## TiNb$_2$O$_7$ (space group Cm)
r2SCAN shifted to the HSE06 gap results
n at 589 nm along the indicatrix axis 7° from the crystallographic c axis: 2.25
index of refraction along b at a wavelength of 589 nm: 2.27
refractive index at 589 nm for light polarized almost perpendicular to the bc plane: 2.29
expt.: TiNb2O7 (alloy, C2/m): refractive index 2.37 (at 589 nm, spectroscopic ellipsometry)

## Nb$_3$Co$_8$Pt (space group P3m1)
r²SCAN results
average Bader volume of Nb: 13.8 Å3
average Bader volume of Co: 11.6 Å3
average Bader volume of Pt: 18.9 Å3